Simulation summary

| formula | symmetry | system | theory | remark | result | expt. |
|---|---|---|---|---|---|---|
| BiFeO3 | Pm-3m | - | DFT-PBEsol | - | volume 11.0 Å³/atom | BiFeO3 (R3c): volume 12.46 Å³/atom (298 K, diffraction) |
| Ge2HfN4 | R3m | - | DFT-PBE | - | density 7.778 g/cm³; mean distance to the nearest neighbour 1.993 Å; lattice constant a 6.075 Å; lattice constant c 15.22 Å; mean distance from the Hf site to its first shell of neighbours 2.117 Å | - |
| zinc-blende MgO | - | - | DFT-PBEsol | - | static dielectric constant 5.9 | MgO (phase not stated): static permittivity 9.6 (77 K, microwave, typical value) |
| cubic SrTiO3 | Pm-3m | +3% biaxial strain in the (001) plane | PET-OMat-S (machine-learned potential) | - | energy relative to the unstrained cell 21.70 meV/atom; mean in-plane stress, positive in tension 8.880 GPa | - |
| cotunnite-type BaCl2 | - | +1.5% biaxial strain in (100), no Poisson relaxation | DFT-PBEsol | without LO-TO splitting | highest zone-center phonon 196 cm-1 | - |
| Ti2O3 | R-3c, no. 167 | - | DFT-r2SCAN | - | lowest optical phonon at the zone centre (negative if imaginary) 215.3 cm⁻¹ | - |
| Ag5F3I2 | Immm | - | mBJ | - | computed smallest direct gap 1.803 eV | - |
| Sn2GeSiO8 | Cmmm, no. 65 | [010] axis strained uniaxially by +0.75% | DFT-PBEsol | - | volume 10.4 Å³/atom | - |
| FeB-type HfSi | - | under biaxial strain of -2% in the (001) plane | rev-vdW-DF2 | - | density of states within about 0.2 eV of the Fermi level 0.235 states/eV per atom | - |
| antiperovskite Fe3GaC | - | - | MACE-MPA-0 (machine-learned potential) | - | bulk modulus 222 GPa | - |
| cubic KNbO3 | - | under biaxial strain of +2.25% in the (001) plane | GW (G₀W₀@PBEsol) | - | computed band gap 2.41 eV | - |
| SnGe | Imm2, no. 44 | [010] axis strained uniaxially by +1.2% | GFN1-xTB (tight binding) | - | energy relative to the unstrained cell 0.659 meV/atom; uniaxial stress, positive in tension 0.683 GPa | - |
| Cr2Nb2C3Si | P3m1, no. 156 | under biaxial strain of +1% in the (0001) plane | DFT-r2SCAN | - | density of states within about 0.4 eV of the Fermi level 0.465 states/eV per atom; spin polarisation near the Fermi level 27.29 %; largest spin moment on one atom 2.175 μB | - |
| HfTa4NbC6 | P3m1, no. 156 | [11-20] axis strained uniaxially by +2.4% | DFT-PBEsol | - | volume 11.3 Å³/atom | - |
| Pt2TaSi | Pmc21, no. 26 | - | r2SCAN+SOC | doubtful: it includes the strain energy of another functional's geometry | formation energy -0.61 eV/atom | - |
| ZrReS3Te | P3m1 | +2.4% biaxial strain in the (0001) plane, other dimensions held | PBE+D3(BJ) | - | mean distance to the nearest neighbour 2.541 Å; shortest distance from Te to its first shell of neighbours 2.919 Å; longest distance from Te to its first shell of neighbours 2.919 Å | - |